Calculated properties

Crystal  Space group  Case  Functional  Remark  Highest zone-center phonon [cm⁻¹]  expt.
Mg3Zn3S5Se  P3m1  -  PET-OMat-S (machine-learned potential)  without LO-TO splitting  385  -
hexagonal scandium nitride  P63mc  keeping the InN lattice  DFT-PBE  without LO-TO splitting  497  ScN (Fm-3m): highest zone-centre phonon 340.7 cm⁻¹ (film, spectroscopic ellipsometry)
tetragonal NaAgCl2  P4/mmm  (110) in-plane biaxial strain of +1.6%  DFT-PBEsol  without LO-TO splitting  218  -
trigonal InBNP  P3m1  pressure: 8 GPa  DFT-PBEsol  without LO-TO splitting  973  -
tetragonal HfZrCN  P4/mmm  -  DFT-r2SCAN  without LO-TO splitting  542  -
rock salt potassium fluoride  -  -  PBE+D3(BJ)  without LO-TO splitting  183  highest zone-centre phonon 185.8 cm⁻¹
W3MoS6Se2  Imm2  -  GFN1-xTB (tight binding)  without LO-TO splitting  429  -
Mg6MnO8  Fm-3m  -  MACE-MPA-0 (machine-learned potential)  without LO-TO splitting  574  -